At the MACE-MPA-0 (machine-learned potential) level, the yttrium niobium oxide YNbO$_4$ in P-42$_1$m (remark: without LO-TO splitting) shows a top optical phonon of 768 cm⁻¹. Measurements on YNbO4 (M fergusonite (monoclinic), C2/c) find a highest zone-centre phonon of 832 cm⁻¹ (Raman-active modes only, Raman spectroscopy). At the PBEsol level, MgZnNF in P-6m2 (-1% (0001) biaxial strain) (remark: without LO-TO splitting) shows a top optical phonon of 455 cm⁻¹. According to PET-OMat-S (machine-learned potential), the indium aluminum arsenide In$_2$Al$_3$As$_5$ in R3m (remark: without LO-TO splitting) has a top optical phonon of 360 cm⁻¹. At the r²SCAN+D3(BJ) level, matlockite-type CaHBr (+1% (001) biaxial strain) (remark: without LO-TO splitting) shows a top optical phonon of 1036 cm⁻¹. According to WC, 2H-CuGaO2 in P63/mmc (remark: without LO-TO splitting) has a top optical phonon of 755 cm⁻¹. In the lab, CuGaO2 (rhombohedral delafossite, R-3m) shows a highest zone-centre phonon of 729 cm⁻¹ (Raman spectroscopy). At the PET-OMat-S (machine-learned potential) level, Ba$_2$Cu$_3$As$_2$O$_2$ in I4/mmm (remark: without LO-TO splitting) shows a top optical phonon of 384 cm⁻¹. According to Stillinger-Weber (force field), Cd$_2$SSe in P3m1 (+2.25% (0001) biaxial strain) (remark: without LO-TO splitting) has a top optical phonon of 353 cm⁻¹. At the PBE level, GeZrO$_3$ in Pm-3m (remark: without LO-TO splitting) shows a top optical phonon of 586 cm⁻¹. At the PET-OMat-S (machine-learned potential) level, Hg$_5$ZnSSe$_5$ in Pm (remark: without LO-TO splitting) shows a top optical phonon of 234 cm⁻¹. According to PBEsol, the rubidium silver fluoride RbAgF$_3$ in Pm-3m (remark: without LO-TO splitting) has a top optical phonon of 436 cm⁻¹. Experiment gives RbAgF3 (tetragonal distorted perovskite, I4/mcm) a highest zone-centre phonon of 477 cm⁻¹ (powder, 300 K, Raman). According to PBE+D3(BJ), MoSSe in P-6m2 (ε_[0001] = +1%, uniaxial) (remark: without LO-TO splitting) has a top optical phonon of 456 cm⁻¹. Experimentally, MoSSe (Janus 2H-type monolayer, P3m1) has a highest zone-centre phonon of 441 cm⁻¹ (monolayer, 298 K, Raman). At the PBEsol level, WC-type NbN in P-6m2 (+2.25% biaxial (0001) strain at constant perpendicular cell length) (remark: without LO-TO splitting) shows a top optical phonon of 507 cm⁻¹. According to PET-OMat-S (machine-learned potential), Hf6TaC4N3 in R3m (remark: without LO-TO splitting) has a top optical phonon of 682 cm⁻¹. At the SevenNet-0 (machine-learned potential) level, SrTiO2Se in Pmm2 (remark: without LO-TO splitting) shows a top optical phonon of 794 cm⁻¹. According to PBEsol, sinoite (Si$_2$N$_2$O) (-3% (001) biaxial strain) (remark: without LO-TO splitting) has a top optical phonon of 1077 cm⁻¹. At the MACE-MPA-0 (machine-learned potential) level, La2AlGaSe6 in P4/mmm (remark: without LO-TO splitting) shows a top optical phonon of 306 cm⁻¹. According to SevenNet-0 (machine-learned potential), BiAlPAs in Pmm2 (remark: without LO-TO splitting) has a top optical phonon of 399 cm⁻¹. At the LDA level, wurtzite SiGe (ε_[1-100] = -2.25%, uniaxial) (remark: without LO-TO splitting) shows a top optical phonon of 421 cm⁻¹. In experiments on Si0.5Ge0.5 (diamond-type random alloy, Fd-3m), the highest zone-centre phonon is 490 cm⁻¹ (film, 300 K, Raman scattering). At the PBEsol level, the silver thallium telluride AgTlTe in Pnma (remark: without LO-TO splitting) shows a top optical phonon of 142 cm⁻¹. At the PBE+D3(BJ) level, tetradymite-type Sb$_2$SeTe$_2$ (-0.8% (0001) biaxial strain) (remark: without LO-TO splitting) shows a top optical phonon of 183 cm⁻¹. In experiments on unstrained Sb2SeTe2 (rhombohedral tetradymite-type, R-3m), the highest zone-centre phonon is 168 cm⁻¹ (300 K, polarised micro-Raman). At the PET-OMat-S (machine-learned potential) level, MoTeO4 in Cmmm (remark: without LO-TO splitting) shows a top optical phonon of 615 cm⁻¹. At the PBEsol level, the zirconium vanadium nitride ZrVN$_2$ in R-3m (remark: without LO-TO splitting) shows a top optical phonon of 575 cm⁻¹. At the PET-OMat-S (machine-learned potential) level, the gallium aluminum antimonide GaAl$_6$Sb$_7$ in I-4m2 (remark: without LO-TO splitting) shows a top optical phonon of 330 cm⁻¹. According to PBE+D3(BJ), In$_4$SbP$_3$ in P-43m (remark: without LO-TO splitting) has a top optical phonon of 297 cm⁻¹. According to optB88-vdW+U, the cadmium oxide CdO in F-43m (remark: without LO-TO splitting) has a top optical phonon of 330 cm⁻¹. As measured, CdO (rocksalt, Fm-3m) has a highest zone-centre phonon of 262 cm⁻¹ (infrared measurements). According to PBE, WSiC$_2$ in P6$_3$mc (-1% (0001) biaxial strain) (remark: without LO-TO splitting) has a top optical phonon of 791 cm⁻¹. At the EAM (force field) level, PtPd$_2$Ni intermetallic in Pmm2 (remark: without LO-TO splitting) shows a top optical phonon of 230 cm⁻¹. According to PBE, the lithium palladium bromide Li$_2$PdBr$_4$ in P4/mmm (remark: without LO-TO splitting) has a top optical phonon of 265 cm⁻¹. At the LDA level, CoNiAl$_2$ intermetallic in P4/mmm (+1.2% (100) biaxial strain) (remark: without LO-TO splitting) shows a top optical phonon of 387 cm⁻¹. At the PET-OMat-S (machine-learned potential) level, Pb3CGe2 in P3m1 (remark: without LO-TO splitting) shows a top optical phonon of 415 cm⁻¹. According to PET-OMat-S (machine-learned potential), the hafnium tungsten silicide HfWSi in P3m1 (remark: without LO-TO splitting) has a top optical phonon of 417 cm⁻¹. At the r2SCAN level, B2 CaCd in Pm-3m (remark: without LO-TO splitting) shows a top optical phonon of 147 cm⁻¹.